Within DFT-PBEsol, tetragonal magnesium mercury tungsten nitride (MgHg2WN4) (I-42m, No. 121) is found to have a lowest zone-center optical phonon frequency (negative if imaginary) of 42.56 1/cm.

monoclinic Sb2S3 (P21/c, No. 14) (biaxially strained by -1.6% in the (010) plane) was studied in rVV10 (remark: without LO-TO splitting), where its highest phonon wavenumber at q = 0 (without LO–TO splitting) equals 320 1/cm.

trigonal hafnium zirconium tin selenide (HfZrSnSe6) (P312, No. 149) was studied in rVV10, where its lowest zone-center optical phonon frequency (negative if imaginary) equals 34.42 1/cm.

trigonal lead magnesium iodide (Pb2MgI6) (P-31m, No. 162) was studied in rVV10, where its conduction-band effective mass equals 0.38 mₑ.

trigonal tin silicide (SnSi11) (P3m1, No. 156) was studied in DFT (LDA), where its density of states within about 0.4 eV of the Fermi energy equals 0.100 states/eV per atom.

Within DFT-r2SCAN, cubic Sc-Nb-W compound ScNbW4 (F-43m, No. 216) is found to have a calculated density of 13.57 g/cc, a nearest-neighbor distance averaged over all atoms of 2.815 Å, an a-axis lattice constant of 7.533 Å and an avg. NN distance at the Nb site (16 neighbors) of 3.158 Å.

Within SG4, K2InGaH4 (Amm2) is found to have a cell volume per atom of 19.5 A^3/atom.

Within BLYP, tetragonal Ir-Cu-Al compound Ir2CuAl (P4mm, No. 99) is found to have a density of states within about 0.2 eV of the Fermi energy of 0.846 states/eV per atom and an avg. Fermi velocity vF of 3.246 10⁵ m/s.

tetragonal HfNbCN (I-4m2, No. 119) was studied in DFT-r2SCAN, where its cell volume per atom equals 11.5 A^3/atom.

Within SevenNet-0 (machine-learned potential), cubic magnesium zirconium nitride (MgZr3N) (Pm-3m, No. 221) is found to have a K0 of 144 GPa.

tetragonal sodium thallium niobium oxide (Na2TlNbO4) (I-42m, No. 121) (biaxially strained by -1% in the (001) plane) was studied in DFT-PBEsol, where its calculated electronic band gap equals 3.34 eV.

As measured, GaMnCo2 (Fm-3m) has a highest zone-centre phonon of 260 cm⁻¹ (film, room-temperature infrared reflectance and transmittance). Heusler GaMnCo2 (uniaxially strained by +1.5% along [111]) was studied in DFT-HSE06 (remark: doubtful; without LO-TO splitting), where its highest phonon wavenumber at q = 0 (without LO–TO splitting) equals 253 1/cm.